Calculated properties

## In2GaSb3 (Cc)
DFT-PBE results
Debye temperature derived from elastic moduli: 203.8 K

## AgTiS2 (C2/m)
MACE-MPA-0 (machine-learned potential) results
Debye temperature derived from elastic moduli: 294.1 K

## ScH2F (P4/mmm)
PW91 results
Debye temperature derived from elastic moduli: 525.5 K

## bct carbon (I4/mmm)
DFT-r2SCAN results
Debye temperature derived from elastic moduli: 2067 K
measured: C (diamond): Debye temperature 2230 K (low temperature limit)

## InAlSb2 (P3m1)
DFT-PBEsol results
Debye temperature derived from elastic moduli: 229.1 K

## Ga5AlAs6 (Cm)
PET-OMat-S (machine-learned potential) results
Debye temperature derived from elastic moduli: 324.6 K

## Cd3ZnSe2Te2 (P3m1)
DFT-r2SCAN results
Debye temperature derived from elastic moduli: 175.3 K

## NaBiRu2O6 (R3)
MACE-MPA-0 (machine-learned potential) results
Debye temperature derived from elastic moduli: 349.9 K

## In2AlN3 (Immm), lattice fixed to that of Sc2AlN3
DFT-PBEsol results
Debye temperature derived from elastic moduli: 674.0 K

## WC-type molybdenum phosphide
DFT-PBE results
Debye temperature derived from elastic moduli: 585.7 K
measured: Debye temperature 573 K (hexagonal WC-type, single crystal, calorimetric, specific heat)

## Ni (nickel)
DFT-r2SCAN results
Debye temperature derived from elastic moduli: 510.1 K
measured: Debye temperature 456 K (bulk)

## hcp osmium
optB86b-vdW results
Debye temperature derived from elastic moduli: 470.8 K
measured: Debye temperature 500 K (compiled low-temperature limit)

## AlBP2 (R3m)
DFT-PBEsol results
Debye temperature derived from elastic moduli: 687.5 K

## GaN (gallium nitride)
DFT-PBE results
Debye temperature derived from elastic moduli: 610.6 K
measured: Debye temperature 608 K

## AlNbC2 (P63mc)
DFT-PBE results
Debye temperature derived from elastic moduli: 531.8 K

## GeSnS4 (I-4)
DFT-PBEsol results
Debye temperature derived from elastic moduli: 192.0 K

## BaSnHf2O6 (Pmm2)
DFT-PBEsol results
Debye temperature derived from elastic moduli: 410.1 K

## SnPbTi2O6 (P4mm)
DFT-PBE results
Debye temperature derived from elastic moduli: 332.2 K

## In7As3PSb3 (P1)
PET-OMat-S+D3(BJ) (machine-learned potential) results
Debye temperature derived from elastic moduli: 216.3 K

## CsPbSnI5 (Fmmm)
DFT (LDA) results
Debye temperature derived from elastic moduli: 137.7 K

## HfPdTe4 (P2/m)
rVV10 results
Debye temperature derived from elastic moduli: 144.2 K

## anatase HfO2 (I41/amd)
MACE-MPA-0 (machine-learned potential) results
Debye temperature derived from elastic moduli: 327.1 K
measured: HfO2 (P21/c): Debye temperature 484 K (polycrystal, from elastic constants, from sonic-resonance elastic moduli)

## SiGeO4 (Cmmm)
DFT-PBEsol results
Debye temperature derived from elastic moduli: 905.4 K

## B1 indium nitride
DFT-PBEsol results
Debye temperature derived from elastic moduli: 498.6 K
measured: InN (P63mc): Debye temperature 660 K (298 K)

## wolframite-type gallium tantalate (P2/c)
DFT-PBEsol results
Debye temperature derived from elastic moduli: 500.2 K

## 9R-barium germanate
MACE-MPA-0 (machine-learned potential) results
Debye temperature derived from elastic moduli: 432.3 K

## GaAlP2 (R3m)
DFT-PBE results
Debye temperature derived from elastic moduli: 472.6 K

## ScYAl2O6 (P-3m1)
DFT-PBE results
Debye temperature derived from elastic moduli: 692.1 K

## 4H-SiC (P63mc), started as P63mc
DFT-PBE results
Debye temperature derived from elastic moduli: 1144 K
measured: Debye temperature 1300 K (4H, 300 K)

## BaSrHf2O6 (P4/mmm)
DFT-r2SCAN results
Debye temperature derived from elastic moduli: 507.6 K

## HfSe2 (hafnium diselenide) (Pa-3)
PBE+D3(BJ) results
Debye temperature derived from elastic moduli: 235.7 K

## In4GaPSb4 (Cm)
MACE-MPA-0 (machine-learned potential) results
Debye temperature derived from elastic moduli: 199.3 K